Simulation summary

formula  symmetry  case  method  result  experiment
Ta3Zr2Fe2  C2/m  -1.2% biaxial strain in the (001) plane  DFT (PBEsol)  density of states within about 0.2 eV of the Fermi level 0.846 states/eV per atom; energy relative to the unstrained cell 2.940 meV/atom; mean in-plane stress, positive in tension -2.480 GPa  -
Rh4Fe  R-3m  at 4 GPa  DFT-LDA  density of states within about 0.2 eV of the Fermi level 1.289 states/eV per atom; spin polarisation near the Fermi level -1.79 %; largest spin moment on one atom 2.426 μB  -
W₂Au  C2/m  -  r2SCAN meta-GGA  density of states within about 0.2 eV of the Fermi level 0.671 states/eV per atom; shear modulus (Hill average) 76.97 GPa; Young's modulus (Hill average) 208.8 GPa; Poisson's ratio (Hill average) 0.356; longitudinal speed of sound in a polycrystal 4.255 km/s; transverse speed of sound in a polycrystal 2.011 km/s  -
CsKRhF₆  P3m1  [0001], [1-100] shear strain component = +4.5%  DFT (PBEsol)  density of states within about 0.2 eV of the Fermi level 0.862 states/eV per atom; spin polarisation near the Fermi level -98.75 %; largest spin moment on one atom 0.531 μB; energy relative to the unstrained cell 0.844 meV/atom; shear stress 0.330 GPa  -
RuFe₃Al₄  P4/mmm  -  DFT-LDA  density of states within about 0.2 eV of the Fermi level 1.063 states/eV per atom; spin polarisation near the Fermi level -49.11 %; largest spin moment on one atom 0.696 μB  -
MnCo₅Ga₂  I4/mmm  under biaxial strain of +2% in the (110) plane, other dimensions fixed  DFT (PBEsol)  density of states within about 0.2 eV of the Fermi level 0.785 states/eV per atom; spin polarisation near the Fermi level -33.64 %; largest spin moment on one atom 2.799 μB; energy relative to the unstrained cell 11.37 meV/atom; mean in-plane stress, positive in tension 8.008 GPa  -
VRe  P2₁/m  [010], [100] shear strain component = +4.5%  WC  density of states within about 0.2 eV of the Fermi level 0.614 states/eV per atom; mean Fermi velocity 5.146 10⁵ m/s  -
BiSb₃S₃Te₃  Imm2  under an applied pressure of 6 GPa  r2SCAN meta-GGA  density of states within about 0.2 eV of the Fermi level 0.450 states/eV per atom  -
Ag₄Pt  R-3m  -  BEEF-vdW  density of states within about 0.2 eV of the Fermi level 0.339 states/eV per atom  -
UCu₂Si₂  P4/nmm  -  rVV10  density of states within about 0.2 eV of the Fermi level 1.106 states/eV per atom; spin polarisation near the Fermi level 70.32 %; largest spin moment on one atom 1.929 μB  UCu2Si2 (I4/mmm): ordered moment 2 μB (for U, neutron powder diffraction)
β-CoGa  -  -0.75% (111) biaxial strain  r2SCAN+rVV10  density of states within about 0.2 eV of the Fermi level 0.601 states/eV per atom; mean Fermi velocity 2.689 10⁵ m/s; energy relative to the unstrained cell 1.658 meV/atom; mean in-plane stress, positive in tension -3.221 GPa  -
FeNiCl6  P-31m  -  r2SCAN+rVV10  density of states within about 0.2 eV of the Fermi level 0.564 states/eV per atom; spin polarisation near the Fermi level 99.78 %; largest spin moment on one atom 3.908 μB  -
Mn2PtIn3  P4/mmm  on the lattice of Mn2NiIn3  DFT (PBEsol)  density of states within about 0.2 eV of the Fermi level 0.594 states/eV per atom; spin polarisation near the Fermi level 6.07 %; largest spin moment on one atom 2.789 μB  -
Ca₂In₆SiGe  Amm2  -  r2SCAN meta-GGA  density of states within about 0.2 eV of the Fermi level 0.307 states/eV per atom  -
SrCoCdGa₂  P4/mmm  -  TM  density of states within about 0.2 eV of the Fermi level 0.718 states/eV per atom  -
PdPtNi₄B₂  Amm2  -  DFT (PBEsol)  density of states within about 0.2 eV of the Fermi level 0.667 states/eV per atom  -